cubic SnAuZnLi [#216]
functional: DFT-r2SCAN
remark: doubtful
average Fermi velocity: 11.27 10⁵ m/s

K2AuAsCl6 [Fm-3m]
functional: PET-MAD-S 1.6 (machine-learned potential)
C11: 32.47 GPa
C12: 35.56 GPa
C44: 9.22 GPa

hexagonal Co3Ti3Ge2Si [#174], at 12 gigapascals
functional: optB88-vdW
DOS within ~0.2 eV of EF: 0.754 states/eV per atom

CdBr2, freestanding sheet
functional: DFT-PBEsol
ionization potential (IP): 7.15 eV

tetragonal ScCsBr2Cl [#123], +2.25% equibiaxial strain in (110), other strain components zero
functional: DFT-r2SCAN
DOS within ~0.2 eV of EF: 0.582 states/eV per atom

monoclinic ordered SnS0.25Se0.75 [#6], at 6 gigapascals
functional: rev-vdW-DF2
a-axis lattice constant: 4.151 Å
b-axis lattice constant: 4.072 Å
length of lattice vector c: 11.09 Å
calculated density: 6.592 g/cm³
average nearest-neighbour interatomic distance: 2.695 Å
average distance from the Sn site to its 3 nearest neighbors: 2.763 Å

anti-Ruddlesden-Popper Sr4Sb2O [I4/mmm]
functional: DFT-PBE
elastic Debye temperature θD: 255.8 K

hexagonal ordered Ge0.75Si0.25 [#187], -2% uniaxial deformation along [0001]
functional: GFN1-xTB (tight binding)
mean atomic volume: 23.5 Å³ per atom

Ni2AuAg [P2/m]
functional: EAM (force field)
min. optical phonon freq. at Γ (imag. as negative): 45.91 cm-1

SnWS4 [P2/m], at 2 GPa
functional: DFT (LDA)
DOS within ~0.2 eV of EF: 0.298 states/eV per atom

cubic perovskite TaKO3, under biaxial strain of +2% in the (001) plane
functional: vdW-DF-cx
mean atomic volume: 13.1 Å³ per atom
observed: unstrained TaKO3 (Pm-3m): volume 12.69 Å³/atom (298 K, diffraction)

TiVC2 [P4/mmm]
functional: PET-OMAD-S (machine-learned potential)
ΔHf: -0.74 eV per atom

FeB [Pnma]
functional: DFT-PBEsol
a-axis lattice constant: 5.312 Å
b-axis lattice constant: 2.937 Å
length of lattice vector c: 3.953 Å
calculated density: 7.178 g/cm³
average nearest-neighbour interatomic distance: 1.953 Å
observed: a = 5.51, b = 2.95, c = 4.06 Å (powder, room-temperature XRD, on the paper's own axes), density 6.75 g/cm³

trigonal Al2SrSi2 [#164], -1% uniaxial deformation along [0001]
functional: DFT-PBEsol
remark: without LO-TO splitting
highest Γ-point phonon frequency: 368 cm-1

orthorhombic ordered Ge0.5Si0.5O2 [#65], +3% uniaxial deformation along [010]
functional: PET-MAD-S 1.6 (machine-learned potential)
E_strain: 11.12 meV atom⁻¹
uniaxial stress (+ tensile, − compressive): 13.16 GPa

rhombohedral Pt3ZnCaO8 [#160]
functional: MACE-MPA-0 (machine-learned potential)
remark: without LO-TO splitting
highest Γ-point phonon frequency: 596 cm-1